Benchmark for Ca3PbH2 (Cmcm)

Volume: experiment: 22.45 Å³/atom (296 K, diffraction) | calculated: PET-MAD-S 1.6 (machine-learned potential) 22.3 Å³/atom; SevenNet-l3i5 (machine-learned potential) 22.83 Å³/atom; PBEsol 21.51 Å³/atom; HISS 22.43 Å³/atom; HSE06 22.45 Å³/atom; r²SCAN 22.26 Å³/atom; WC 21.65 Å³/atom; PBE 22.61 Å³/atom; r²SCAN+SOC 22.17 Å³/atom